Simulation summary

Within GGA-PBEsol, Zr2CuAu3 (space group P4mm) is found to have a cell volume per atom of 18 Å^3/atom.

Mg$_2$Cd$_3$SSe$_4$ (space group R3m) was studied in r²SCAN, where its cell volume per atom equals 27 Å^3/atom.

Within r²SCAN+SOC, CaPdAgZn (space group R3m) is found to have a cell volume per atom of 21 Å^3/atom.

Within r²SCAN, AuBi (space group Fddd) is found to have a cell volume per atom of 25 Å^3/atom.

NaLiMnIBr$_3$ (space group P1) was studied in GGA-PBEsol, where its cell volume per atom equals 32 Å^3/atom.

Within SevenNet-l3i5 (machine-learned potential), CuAl2-type FeSn$_2$ (remark: not the ground state) is found to have a cell volume per atom of 19 Å^3/atom. As measured, it has a volume of 18.92 Å³/atom (295 K, diffraction).

B20 PtAl was studied in PET-OMat-S (machine-learned potential), where its cell volume per atom equals 15 Å^3/atom.

Within GGA-PBEsol, FeIr$_2$Pd (space group R3m) is found to have a cell volume per atom of 13 Å^3/atom.

YLuCl$_6$ (space group Fm-3m) was studied in PET-MAD-S 1.6 (machine-learned potential), where its cell volume per atom equals 36 Å^3/atom.

Pd$_2$S$_3$ (space group Pmmn) was studied in HSE06+D3, where its cell volume per atom equals 21 Å^3/atom.

CdGeO3 perovskite (space group Pnma) was studied in HSE, where its cell volume per atom equals 10 Å^3/atom. Experiment gives CdGeO3 (C2/c) a volume of 13.41 Å³/atom (diffraction).

Ti3AuAl2 (space group P4/mmm) was studied in GGA-PBEsol, where its cell volume per atom equals 16 Å^3/atom.

Within PET-OMat-S (machine-learned potential), Ta3V2Ni (space group Cmmm) is found to have a cell volume per atom of 15 Å^3/atom.

Within GGA-PBEsol, Fe13CoIr2 (space group P4/mmm) is found to have a cell volume per atom of 12 Å^3/atom.

Mn3FeBC3 (space group Pm) was studied in r²SCAN+rVV10, where its cell volume per atom equals 9 Å^3/atom.

Within r²SCAN, Sr₂HfBiO₆ (space group #14) is found to have a cell volume per atom of 15 Å^3/atom.

Y$_3$Bi$_2$S (space group P-3m1) was studied in GGA-PBEsol, where its cell volume per atom equals 27 Å^3/atom.

Within r²SCAN, AgAu5O4 (space group C2/m) is found to have a cell volume per atom of 17 Å^3/atom.

NiAgCu$_3$ (space group Cm) was studied in EAM (force field), where its cell volume per atom equals 13 Å^3/atom.

Within PET-OMat-S+D3(BJ) (machine-learned potential), CaCu$_2$GeS$_4$ (space group I-42m) is found to have a cell volume per atom of 20 Å^3/atom.

Within r²SCAN, NaCuC$_2$ (space group P4/mmm) is found to have a cell volume per atom of 17 Å^3/atom.

Within r²SCAN+D3(BJ), Cs$_4$RhO$_4$ (space group I4/m) (remark: not the ground state) is found to have a cell volume per atom of 24 Å^3/atom.

Within r²SCAN, Y$_3$LuW$_4$N$_{12}$ (space group C2) is found to have a cell volume per atom of 15 Å^3/atom.

GdPd$_2$Si$_3$ (space group P6/mmm) was studied in GGA-PBEsol, where its cell volume per atom equals 16 Å^3/atom.